Simulation summary

Ni5O6 [C2/m] by r2SCANh -> maximum on-site magnetic moment 1.65 μ_B, spontaneous magnetization 0.00 T, energetic preference for ferromagnetism over the lowest-lying alternative ordering -62 meV per magnetic atom
Heusler Co2MnSi by r2SCAN meta-GGA -> maximum on-site magnetic moment 3.08 μ_B, spontaneous magnetization 1.339 T, abs(P(EF)) 100 %, energetic preference for ferromagnetism over the lowest-lying alternative ordering 182 meV per magnetic atom [lab value: ordered moment = 3.6 μB (L21, for Mn), saturation magnetisation = 1.282 T (bulk)]
double perovskite CoO6Sr2Te by r2SCAN+U -> maximum on-site magnetic moment 2.61 μ_B, spontaneous magnetization 0.00 T, energetic preference for ferromagnetism over the lowest-lying alternative ordering -13 meV per magnetic atom [lab value: ordered moment = 2.25 μB (for Co, 4 K, neutron powder diffraction)]
La3YMn4Si4 [P4mm] by r2SCAN meta-GGA -> maximum on-site magnetic moment 3.63 μ_B, spontaneous magnetization 0.00 T, abs(P(EF)) 0.00 %, energetic preference for ferromagnetism over the lowest-lying alternative ordering -173 meV per magnetic atom
LiNiSnO4 [Imma] by r2SCAN+U -> maximum on-site magnetic moment 1.02 μ_B, spontaneous magnetization 0.15 T, energetic preference for ferromagnetism over the lowest-lying alternative ordering 4 meV per magnetic atom
C2FeLi2O6 [P2_1/c] by r2SCAN meta-GGA -> maximum on-site magnetic moment 3.39 μ_B, spontaneous magnetization 0.00 T, energetic preference for ferromagnetism over the lowest-lying alternative ordering -4 meV per magnetic atom
Gd2HgRh2 [P4/mbm] by r2SCAN+rVV10 (remark: the magnetic order is undecided) -> maximum on-site magnetic moment 7.02 μ_B, spontaneous magnetization 0.00 T, abs(P(EF)) 0.00 %, energetic preference for ferromagnetism over the lowest-lying alternative ordering -2 meV per magnetic atom
NSn2Ti6 [P-3m1] by r2SCAN meta-GGA (remark: the magnetic order is undecided) -> maximum on-site magnetic moment 0.23 μ_B, spontaneous magnetization 0.00 T, abs(P(EF)) 0.00 %, energetic preference for ferromagnetism over the lowest-lying alternative ordering -3 meV per magnetic atom
CrGe3La [P6_3/mmc] by r2SCAN meta-GGA -> maximum on-site magnetic moment 2.78 μ_B, spontaneous magnetization 0.00 T, abs(P(EF)) 0.00 %, energetic preference for ferromagnetism over the lowest-lying alternative ordering -58 meV per magnetic atom [lab value: ordered moment = 1.22 μB (hexagonal BaNiO3-type, for Cr, neutron diffraction), saturation moment per atom = 0.25 μB (hexagonal)]
Fe5Ge2 [R-3m] by r2SCAN+rVV10 -> maximum on-site magnetic moment 2.81 μ_B, spontaneous magnetization 1.67 T, abs(P(EF)) 12 %, energetic preference for ferromagnetism over the lowest-lying alternative ordering 96 meV per magnetic atom
FeMn2O6Ta [R3] by r2SCAN+U -> maximum on-site magnetic moment 4.18 μ_B, spontaneous magnetization 0.00 T, energetic preference for ferromagnetism over the lowest-lying alternative ordering -64 meV per magnetic atom
O11Sr4V4 [Pm] by r2SCAN+U -> maximum on-site magnetic moment 1.34 μ_B, spontaneous magnetization 0.30 T, energetic preference for ferromagnetism over the lowest-lying alternative ordering 1 meV per magnetic atom
O6VY3 [Cmc2_1] by HSE06 hybrid DFT (remark: the magnetic order is undecided) -> maximum on-site magnetic moment 1.45 μ_B, spontaneous magnetization 0.17 T, energetic preference for ferromagnetism over the lowest-lying alternative ordering 0.0 meV per magnetic atom
C2FeLa [Amm2] by r2SCAN meta-GGA -> maximum on-site magnetic moment 1.98 μ_B, spontaneous magnetization 0.00 T, abs(P(EF)) 0.00 %, energetic preference for ferromagnetism over the lowest-lying alternative ordering -115.7 meV per magnetic atom
BaRuB [P4/nmm] by vdW-DF3-opt2 -> maximum on-site magnetic moment 0.07 μ_B, spontaneous magnetization 0.07 T, abs(P(EF)) 11 %
Ca2IrNiO6 [P2_1/c] by r2SCAN meta-GGA -> maximum on-site magnetic moment 1.56 μ_B, spontaneous magnetization 0.00 T, energetic preference for ferromagnetism over the lowest-lying alternative ordering -60 meV per magnetic atom
ClCoSc [P-3m1] by r2SCAN+rVV10 (remark: the magnetic order is undecided) -> maximum on-site magnetic moment 1.53 μ_B, spontaneous magnetization 0.22 T, abs(P(EF)) 39 %, energetic preference for ferromagnetism over the lowest-lying alternative ordering 0.0 meV per magnetic atom
Co5FeGa4 [R-3m] by r2SCAN meta-GGA -> maximum on-site magnetic moment 3.03 μ_B, spontaneous magnetization 0.00 T, abs(P(EF)) 0.00 %, energetic preference for ferromagnetism over the lowest-lying alternative ordering -5 meV per magnetic atom
NiO6Ta2 [P4_2/mnm] by HSE06 hybrid DFT -> maximum on-site magnetic moment 1.73 μ_B, spontaneous magnetization 0.00 T, energetic preference for ferromagnetism over the lowest-lying alternative ordering -3 meV per magnetic atom [lab value: ordered moment = 1.93 μB (tri-rutile, for Ni, 2 K, neutron powder diffraction)]
HoFeB4 [Pbam] by r2SCAN meta-GGA (remark: 4f moments left out; the magnetic order is undecided) -> maximum on-site magnetic moment 1.56 μ_B, spontaneous magnetization 0.00 T, abs(P(EF)) 0.00 %, energetic preference for ferromagnetism over the lowest-lying alternative ordering -1 meV per magnetic atom
full-Heusler MnPd2Sn by r2SCAN meta-GGA -> maximum on-site magnetic moment 4.21 μ_B, spontaneous magnetization 0.78 T, abs(P(EF)) 10 % [lab value: ordered moment = 4.2 μB (for Mn), saturation moment per atom = 1.05 μB (ground state)]
Co8Sc3Sn [P3m1] by r2SCAN meta-GGA -> maximum on-site magnetic moment 1.84 μ_B, spontaneous magnetization 0.79 T, abs(P(EF)) 68 %, energetic preference for ferromagnetism over the lowest-lying alternative ordering 29 meV per magnetic atom
MgMo2O4 [Fd-3m] by r2SCANh -> maximum on-site magnetic moment 1.58 μ_B, spontaneous magnetization 0.00 T
Y2CuO4 [Cmce] by r2SCAN+U -> maximum on-site magnetic moment 0.57 μ_B, spontaneous magnetization 0.00 T, energetic preference for ferromagnetism over the lowest-lying alternative ordering -157 meV per magnetic atom
Na5Ni9O16 [P2/m] by r2SCAN meta-GGA -> maximum on-site magnetic moment 1.56 μ_B, spontaneous magnetization 0.20 T, abs(P(EF)) 80 %, energetic preference for ferromagnetism over the lowest-lying alternative ordering -66 meV per magnetic atom
CsNa2FeO3 [Cmcm] by r2SCAN+U -> maximum on-site magnetic moment 3.65 μ_B, spontaneous magnetization 0.00 T, energetic preference for ferromagnetism over the lowest-lying alternative ordering -157 meV per magnetic atom
Tc2FeB2 [P4/mbm] by r2SCAN meta-GGA -> maximum on-site magnetic moment 2.86 μ_B, spontaneous magnetization 0.00 T, abs(P(EF)) 0.00 %, energetic preference for ferromagnetism over the lowest-lying alternative ordering -81 meV per magnetic atom
Mg3MnO4 [Cmmm] by r2SCAN+U -> maximum on-site magnetic moment 4.22 μ_B, spontaneous magnetization 0.00 T, energetic preference for ferromagnetism over the lowest-lying alternative ordering -27 meV per magnetic atom
Mn2Ga3 [P4/m] by r2SCAN meta-GGA -> maximum on-site magnetic moment 3.42 μ_B, spontaneous magnetization 0.00 T, abs(P(EF)) 0.00 %, energetic preference for ferromagnetism over the lowest-lying alternative ordering -84 meV per magnetic atom
Zr2NiAl3 [R-3m] by r2SCAN meta-GGA -> maximum on-site magnetic moment 0.43 μ_B, spontaneous magnetization 0.00 T, abs(P(EF)) 0.00 %, energetic preference for ferromagnetism over the lowest-lying alternative ordering -10 meV per magnetic atom
MgVF5 [C2/c] by r2SCAN+U -> maximum on-site magnetic moment 1.51 μ_B, spontaneous magnetization 0.00 T, energetic preference for ferromagnetism over the lowest-lying alternative ordering -2 meV per magnetic atom
columbite-type NiO6V2 by HSE06 hybrid DFT -> maximum on-site magnetic moment 1.70 μ_B, spontaneous magnetization 0.26 T, energetic preference for ferromagnetism over the lowest-lying alternative ordering 0.0 meV per magnetic atom